First-principles data

trigonal Cr2UO6 (P-31m, #162), (10-11) face / HSE06, as a correction to r2SCAN+rVV10 (remark: about 0.8 eV more on a face of like energy) / ionisation potential at the HSE06 level: 7.12 eV / HSE06 electron affinity of the most stable surface: 4.38 eV
orthorhombic HfGeTe4 (Cmc21, #36), (010) face / HSE06, as a correction to r2SCAN+rVV10 / ionisation potential at the HSE06 level: 4.66 eV / HSE06 electron affinity of the most stable surface: 4.06 eV
monoclinic MgCd2Te3 (Cc, #9), (010) face / HSE06, as a correction to r2SCAN+rVV10 / ionisation potential at the HSE06 level: 5.99 eV / HSE06 electron affinity of the most stable surface: 3.86 eV
NdZnPO (R-3m), (0001) surface / HSE06, as a correction to r2SCAN+rVV10 (remark: 4f levels left out) / ionisation potential at the HSE06 level: 4.84 eV / HSE06 electron affinity of the most stable surface: 2.84 eV
chalcopyrite AgGaSe2, (110) face / HSE06, as a correction to r2SCAN+rVV10 / ionisation potential at the HSE06 level: 5.99 eV / HSE06 electron affinity of the most stable surface: 4.47 eV
orthorhombic PdAsS (Pbcn, #60), (100) face / HSE06, as a correction to r2SCAN+rVV10 / ionisation potential at the HSE06 level: 6.12 eV / electron affinity (EA) from the HSE06 hybrid functional: 4.63 eV
tetragonal MgHgTe2 (I-42d, #122), (110) face / HSE06, as a correction to r2SCAN+rVV10 / ionisation potential at the HSE06 level: 5.82 eV / HSE06 electron affinity of the most stable surface: 4.18 eV
rhombohedral Ba6SrZr(BO3)6 (R-3, #148), (11-20) face / HSE06, as a correction to r2SCAN / ionisation potential at the HSE06 level: 4.67 eV / electron affinity (EA) from the HSE06 hybrid functional: -1.21 eV
orthorhombic SnS (Pnma, #62), (100) face / HSE06, as a correction to r2SCAN+rVV10 / ionisation potential at the HSE06 level: 4.64 eV / electron affinity (EA) from the HSE06 hybrid functional: 3.46 eV; vs expt.: ionisation energy 4.87 eV (orthorhombic (GeS-type, Pnma), (100) face, XPS secondary cut-off), electron affinity 3.78 eV (orthorhombic (GeS-type, Pnma), (100) face, photoemission plus optical absorption)
cubic Cd4Te3Se (P-43m, #215), (110) face / HSE06, as a correction to r2SCAN+rVV10 / ionisation potential at the HSE06 level: 5.81 eV / HSE06 electron affinity of the most stable surface: 4.28 eV
trigonal MgZn4Te5 (P3m1, #156), (10-10) face / HSE06, as a correction to r2SCAN+rVV10 / ionisation potential at the HSE06 level: 5.72 eV / electron affinity (EA) from the HSE06 hybrid functional: 3.43 eV
tetragonal MnSn2O6 (P42/mnm, #136), (110) face / HSE06, as a correction to r2SCAN+U+rVV10 / ionisation potential at the HSE06 level: 8.77 eV / HSE06 electron affinity of the most stable surface: 6.26 eV
orthorhombic La4O4Se3 (Amm2, #38), (100) face / HSE06, as a correction to r2SCAN+rVV10 (remark: a learned potential puts a cut that couldn't be used 0.14 J/m² lower) / ionisation potential at the HSE06 level: 4.80 eV / electron affinity (EA) from the HSE06 hybrid functional: 2.82 eV
chalcopyrite CuGaS2 (I-42d, #122), (110) face / HSE06, as a correction to r2SCAN+rVV10 / ionisation potential at the HSE06 level: 6.02 eV / HSE06 electron affinity of the most stable surface: 3.69 eV
AgHg2InTe4 (I-42m), (110) surface / HSE06, as a correction to r2SCAN+rVV10 / ionisation potential at the HSE06 level: 5.27 eV / electron affinity (EA) from the HSE06 hybrid functional: 4.69 eV
rhombohedral VF3 (R-3c, #167), (10-14) face / HSE06, as a correction to r2SCAN+rVV10 / ionisation potential at the HSE06 level: 9.28 eV / HSE06 electron affinity of the most stable surface: 6.46 eV